We ran DFT (PBE) on Sn<sub>4</sub>PbGe<sub>3</sub> (space group Pm, #6) (applied [010]–[001] shear of +2.25%) and found that its calculated band gap is 0.00 eV.
Experimentally, unstrained In2O3 (hexagonal, R-3c) has a density of 7.311 g/cm³. Experimentally, unstrained In2O3 (α, corundum, R-3c) has a = 5.487, c = 14.51 Å. We ran DFT (PBE) on corundum-type In<sub>2</sub>O<sub>3</sub> (space group R-3c, #167) ((10-10)-plane biaxial strain: +0.5%) and found that its lattice parameter c is 14.84 Å, its calculated density is 6.907 g/cm^3, its mean distance to the closest neighbouring atom is 2.160 Å, its smallest first-neighbour distance of indium is 2.160 Å, its distance from In to its farthest first-shell neighbor is 2.298 Å and its lattice strain Δd/d<sub>0</sub> of the (10-10) planes is -0.451 %.
We ran DFT (PBE) on In3BAs4 (space group Pm) (+3% uniaxial strain along [010]) and found that its a-axis lattice constant is 6.775 Å, its cell parameter along the b axis is 4.222 Å, its lattice parameter c is 7.133 Å, its calculated density is 5.331 g/cm^3, its mean distance to the closest neighbouring atom is 2.398 Å and its smallest first-neighbour distance of boron is 2.092 Å.
We ran DFT-LDA on BaSnHf2O6 (space group Pmm2) (remark: doubtful) and found that its directionally averaged hole effective mass (harmonic mean) is 2.323 m₀.
We ran DFT (PBE) on TiMo2B6 (space group R-3m) and found that its mean atomic volume is 8.7 Å3/atom.
We ran DFT (PBEsol) on VReS2Te2 (space group P-6m2, #187) (using the NbReS2Te2 cell parameters) and found that its calculated band gap is 0.00 eV.
We ran BLYP on K<sub>2</sub>Na<sub>2</sub>OI<sub>2</sub> (space group I4/mmm, #139) (applied [100]–[001] shear of +5.4%) and found that its calculated band gap is 1.57 eV.
Experiment gives Bi (phase not stated) a band gap of 0.8 eV (monolayer, planar honeycomb bonded to SiC(0001), topologically nontrivial gap). When Bi (space group C2/m, #12) is calculated with DFT (PBE), the calculated band gap is 0.00 eV.
When Sr<sub>2</sub>ScTaO<sub>6</sub> (space group P4/mmm, #123) is calculated with WC, the m<sub>e</sub>* is 0.42 m₀.
We ran DFT (PBEsol) on RuPdZnPb (space group P4mm, #99) ((001)-plane biaxial strain: +0.8%) (remark: without LO-TO splitting) and found that its highest Γ-point phonon frequency is 184 cm-1.
We ran PET-MAD-S 1.6 (machine-learned potential) on Pb3Si3C4Ge2 (space group P3m1) (at 20 GPa) and found that its mean atomic volume is 15.0 Å3/atom.
When Ti<sub>2</sub>MoN<sub>3</sub> (space group Immm, #71) is calculated with MACE-MPA-0 (machine-learned potential), the mean atomic volume is 9.7 Å3/atom.
We ran r2SCAN meta-GGA on AlGaHfMoO8 (space group Cm) (+2.4% biaxial strain in the (010) plane) and found that its distance from Mo to its farthest first-shell neighbor is 2.234 Å and its lattice strain Δd/d<sub>0</sub> of the (010) planes is -1.449 %.
In the lab, InP (F-43m) shows a hole mass of 0.56 m_e (300 K). When InP is calculated with PBE+D3(BJ), the directionally averaged hole effective mass (harmonic mean) is 0.110 m₀.
We ran DFT (PBEsol) on ordered W<sub>0.5</sub>Mo<sub>0.5</sub>O<sub>3</sub> (space group P4cc, #103) ((001)-plane biaxial strain: -2.4%) (remark: without LO-TO splitting) and found that its highest Γ-point phonon frequency is 1039 cm-1.
When Mn2SSe (space group C2/m) is calculated with HSE06 hybrid DFT, the magnetic moment per atom is 0.00 μ_B/atom.
We ran WC on NbAl12 (space group Im-3) and found that its electronic DOS in a window of about ±0.4 eV centered on the Fermi energy is 0.466 states/eV per atom.
When GaAl<sub>2</sub>N<sub>3</sub> (space group Immm, #71) ((001)-plane biaxial strain: -2%) is calculated with DFT (PBE), the mean atomic volume is 8.6 Å3/atom.
When GaAlNP (space group P3m1, #156) is calculated with DFT (PBEsol), the E<sub>form</sub> is -0.41 eV atom⁻¹.
We ran DFT-LDA on KAlMo<sub>2</sub>O<sub>8</sub> (space group P-3m1, #164) (+2.4% biaxial (0001) strain at constant perpendicular cell length) and found that its directionally averaged hole effective mass (harmonic mean) is 2.901 m₀.
Measurements on unstrained CdSnO3 (Pnma) find an optical gap of 3.0 eV (at an unstated temperature). When CdSnO<sub>3</sub> (space group C2/m, #12) (+2% biaxial (001) strain at constant perpendicular cell length) is calculated with DFT (PBE), the calculated minimum direct band gap is 0.384 eV.
Experimentally, unstrained Rh5B4 (P63/mmc) has a volume of 10.72 Å³/atom (diffraction). We ran MACE-MPA-0 (machine-learned potential) on Rh<sub>5</sub>B<sub>4</sub> (space group P6<sub>3</sub>/mmc, #194) (uniaxially strained by +1% along [11-20]) and found that its mean atomic volume is 10.9 Å3/atom.
We ran DFT (PBEsol) on Cr<sub>2</sub>Te<sub>3</sub> (space group P-31c, #163) and found that its E<sub>form</sub> is -0.14 eV atom⁻¹.
Experiment gives ScN (Fm-3m) a highest zone-centre phonon of 340.7 cm⁻¹ (film, spectroscopic ellipsometry). We ran AM05 on rock-salt ScN (space group Fm-3m) (remark: without LO-TO splitting) and found that its highest Γ-point phonon frequency is 304 cm-1.
When CdSnO<sub>2</sub> (space group P4mm, #99) is calculated with r2SCAN+rVV10, the calculated band gap is 0.73 eV.
We ran rSCAN on Pb<sub>2</sub>SnS<sub>4</sub> (space group Ama2, #40) (remark: doubtful: it includes the strain energy of another functional's geometry) and found that its E<sub>form</sub> is -0.57 eV atom⁻¹.
We ran PET-OMat-S (machine-learned potential) on ordered AlP<sub>0.2</sub>As<sub>0.8</sub> (space group R3m, #160) ((0001)-plane biaxial strain: +1%) and found that its mean atomic volume is 23.3 Å3/atom.
When TiMoCN (space group R3m, #160) is calculated with SevenNet-0 (machine-learned potential), the mean atomic volume is 10.0 Å3/atom.
We ran DFT (PBE) on CrTaS4 (space group Cmmm) (on the lattice of CrTaSe4) and found that its magnetic moment per atom is 0.47 μ_B/atom.
We ran DFT (PBEsol) on Ni<sub>2</sub>InSb (space group Fm-3m, #225) (at 4 gigapascals) and found that its electronic DOS in a window of about ±0.2 eV centered on the Fermi energy is 0.497 states/eV per atom and its Fermi velocity averaged over the Fermi surface is 4.728 10⁵ m/s.
When CdZn3O4 (space group I-42m) (on the lattice of MgZn3O4) is calculated with r2SCAN meta-GGA, the m<sub>e</sub>* is 0.14 m₀.
We ran r2SCAN meta-GGA on a two-dimensional structure of CuTe<sub>2</sub>Cl and found that its E<sub>vac</sub> − E<sub>CBM</sub> is 4.12 eV.